Q: What does PBEsol give for CuInO$_{2}$ [P6$_{3}$/mmc, No. 194] (in the CuGaO$_{2}$ lattice)?
A: The static permittivity is 8.5.

Q: What does r2SCAN give for NaAlSTe [Pmm2]?
A: The volume is 28.1 Å³/atom.

Task: estimate the PBEsol+D3(BJ) result for In$_{5}$PAs$_{4}$ [Cm, No. 8] (remark: doubtful: it includes the strain energy of another functional's geometry).
Answer: energy of formation -0.13 eV/atom

Task: estimate the r2SCAN result for ThGa [Pnma, No. 62] (uniaxially strained by +1.5% along [001]).
Answer: longest distance from Th to its first shell of neighbours 3.323 Å and mean transverse strain -0.408 %

Q: What does PET-OMAD-S (machine-learned potential) give for Ag$_{3}$Zn$_{3}$Sn$_{2}$ [Pmm2, No. 25]?
A: The shear modulus (Hill average) is 13.40 GPa and the Young's modulus (Hill average) is 37.92 GPa.

Task: estimate the PET-MAD-S 1.6 (machine-learned potential) result for SnSi$_{4}$C$_{3}$Ge$_{2}$ [P3m1, No. 156].
Answer: elastic constant C44 50.18 GPa

Task: estimate the HSE06@PBE result for tetragonal GaNaSe₂ [I4/mcm] (on the lattice of NaGaTe2).
Answer: theoretical smallest direct gap 2.270 eV

Task: estimate the PET-OMat-S+D3(BJ) (machine-learned potential) result for InGaS$_{2}$ [P3m1, No. 156].
Answer: bulk modulus 33 GPa

Task: estimate the LDA result for BeSrF$_{4}$ [Pmmn, No. 59].
Answer: mean electron mass 0.56 m_e

Task: estimate the MACE-MPA-0 (machine-learned potential) result for Pb$_{6}$C$_{5}$Ge [P31m, No. 157] (remark: without LO-TO splitting).
Answer: top optical phonon 403 cm-1

Task: estimate the PET-MAD-S 1.6 (machine-learned potential) result for CuZn$_{2}$AlS$_{4}$ [I-42m, No. 121].
Answer: volume 19.0 Å³/atom

Task: estimate the GFN1-xTB (tight binding) result for PbGeSi$_{4}$N$_{8}$ [Pm, No. 6].
Answer: volume 12.7 Å³/atom

Task: estimate the PBE+D3(BJ) result for Sb2Te3 [C2/c] (at 2 GPa) (remark: doubtful).
Answer: density of states within about 0.2 eV of the Fermi level 0.388 states/eV per atom and enthalpy relative to the R-3m structure 84.13 meV/atom

Task: estimate the r2SCAN result for Y$_{2}$ScGaN$_{4}$ [P2/m, No. 10] (remark: without LO-TO splitting).
Answer: top optical phonon 631 cm-1

Task: estimate the GW (G0W0@LDA) result for rutile-type ZrO2 [P42/mnm].
Answer: theoretical smallest direct gap 5.253 eV
Measurements on ZrO2 (monoclinic, P21/c) find a smallest direct gap of 5.3 eV (electron energy loss spectroscopy).

Q: What does PBE give for CoCu$_{5}$Sn$_{6}$ [P-3m1, No. 164] (uniaxially strained by -2% along [1-100])?
A: The density of states within about 0.4 eV of the Fermi level is 0.451 states/eV per atom, the energy relative to the unstrained cell is 1.872 meV/atom and the uniaxial stress, positive in tension is -1.486 GPa.

Q: What does PET-OMat-S (machine-learned potential) give for PbHgTe$_{2}$ [R-3m, No. 166]?
A: The elastic constant C11 is 50.12 GPa, the elastic constant C12 is 36.30 GPa, the elastic constant C13 is 31.42 GPa, the elastic constant C33 is 51.39 GPa and the elastic constant C44 is 3.02 GPa.

Task: estimate the PBEsol result for TiSn$_{2}$Si$_{3}$O$_{12}$ [P2, No. 3] (biaxially strained by +1% in the (100) plane).
Answer: energy relative to the unstrained cell 0.454 meV/atom and mean in-plane stress, positive in tension 0.470 GPa

Task: estimate the PBE0@PBE result for AlGa$_{3}$O$_{6}$ [Cm, No. 8] (ε$_{biax}$ = +2% in the (010) plane, all other strains zero).
Answer: theoretical band gap 4.86 eV
Experimentally, Al0.5Ga1.5O3 (alloy, monoclinic beta, C2/m) has a band gap of 5.15 eV (film, XPS energy loss onset).

Q: What does PBE give for TiSi [Cmmm, No. 65] (biaxially strained by -0.5% in the (010) plane) (remark: without LO-TO splitting)?
A: The top optical phonon is 357 cm-1.

Task: estimate the PBEsol result for hcp Pt (ε$_{biax}$ = +4.5% in the (0001) plane, all other strains zero).
Answer: density of states within about 0.2 eV of the Fermi level 2.381 states/eV per atom, mean Fermi velocity 2.934 10⁵ m/s, energy relative to the unstrained cell 109.0 meV/atom and mean in-plane stress, positive in tension 21.83 GPa

Task: estimate the PBE result for LuLaRu$_{6}$Si$_{4}$ [P6/mmm, No. 191] (biaxially strained by -3% in the (0001) plane).
Answer: density of states within about 0.4 eV of the Fermi level 0.842 states/eV per atom

Task: estimate the PBEsol result for BaLa2ZrO6 [P21/c].
Answer: shortest distance from O to its first shell of neighbours 2.080 Å and longest distance from O to its first shell of neighbours 2.545 Å

Task: estimate the PBE result for Ti2NbVO8 [C2/m].
Answer: lattice constant a 9.376 Å, lattice constant b 5.961 Å, lattice constant c 4.690 Å, density 4.657 g/cm³, mean distance to the nearest neighbour 1.979 Å and β of the conventional cell 90.61 °